Calculated properties

DFT-PBEsol gives TiSn₃S₆Se₂ (#8) (-2.4% equibiaxial strain in (001)) an atomic volume of 22.3 Å³ per atom. DFT-PBEsol predicts that pyrochlore La₂Hf₂O₇ has an atomic volume of 13.9 Å³ per atom. Experiment gives unstrained LaTiO3 (Pnma) a volume of 12.52 Å³/atom (diffraction). PET-OMat-S (machine-learned potential) gives GdFeO3-type LaTiO₃ (+0.75% equibiaxial strain in (001)) an atomic volume of 12.7 Å³ per atom. MACE-MPA-0 (machine-learned potential) predicts that SnSi₅C₆ (#156) (under uniaxial strain of +1.5% in the [0001] direction) has an atomic volume of 11.6 Å³ per atom. DFT (LDA) predicts that Li₂NbTaO₆ (#146) has an atomic volume of 10.6 Å³ per atom. DFT (r2SCAN) gives ZrSiC₂ (#186) an atomic volume of 13.4 Å³ per atom. As measured, Ba3Mn2O8 (R-3m) has a volume of 15.53 Å³/atom (295 K, diffraction). DFT-PBEsol gives Ba₃Mn₂O₈ (#166) an atomic volume of 15.1 Å³ per atom. DFT-PBE predicts that AgNiSb (#33) has an atomic volume of 18.4 Å³ per atom. DFT-PBE gives WMo₇ (#10) (-0.8% equibiaxial strain in (100)) an atomic volume of 15.7 Å³ per atom. DFT-PBEsol gives Hf₃CN₂ (#11) (+1% equibiaxial strain in (001)) an atomic volume of 11.8 Å³ per atom. DFT-PBEsol gives Th2As2SeS (P21/m) (at 3 GPa) an atomic volume of 21.9 Å³ per atom. Experimentally, unstrained Zr2Ag (I4/mmm) has a volume of 21.08 Å³/atom (diffraction). MEAM (force field) predicts that Zr₂Ag (#139) (under uniaxial strain of +1% in the [100] direction) has an atomic volume of 21.3 Å³ per atom. DFT-PBEsol predicts that Cs₃V₂CrF₁₂ (#38) has an atomic volume of 17.2 Å³ per atom. Experiment gives ThSb (Fm-3m) a volume of 31.52 Å³/atom (diffraction). PET-OMat-S (machine-learned potential) predicts that ThSb (#221) has an atomic volume of 28.8 Å³ per atom. DFT (r2SCAN) predicts that GeSiO₄ (#216) has an atomic volume of 18.7 Å³ per atom. PET-OMAD-S (machine-learned potential) gives KSn₂PCl₆ (#123) an atomic volume of 29.7 Å³ per atom. EAM (force field) predicts that Fe₃Pt₅ (#6) has an atomic volume of 13.4 Å³ per atom. rev-vdW-DF2 gives Sn7MgO8 (R3m) an atomic volume of 18.4 Å³ per atom. PBE+D3(BJ) gives TiReS3Se (P3m1) an atomic volume of 18.5 Å³ per atom. DFT-PBEsol gives GaBNSb (#160) an atomic volume of 15.0 Å³ per atom. PET-OMat-S (machine-learned potential) gives MnCo (#221) (-1.5% equibiaxial strain in (111)) an atomic volume of 11.3 Å³ per atom. MACE-MPA-0 (machine-learned potential) predicts that VNbO₄ (#65) (+3.6% equibiaxial strain in (001)) has an atomic volume of 12.2 Å³ per atom. In experiments on SiF4 (I-43m) at ambient pressure, the volume is 15.83 Å³/atom (diffraction). PBE+D3(BJ) predicts that SiF₄ (#139) (at a pressure of 2 GPa) has an atomic volume of 10.7 Å³ per atom. DFT-PBEsol predicts that TaVS5 (Cmmm) has an atomic volume of 31.1 Å³ per atom.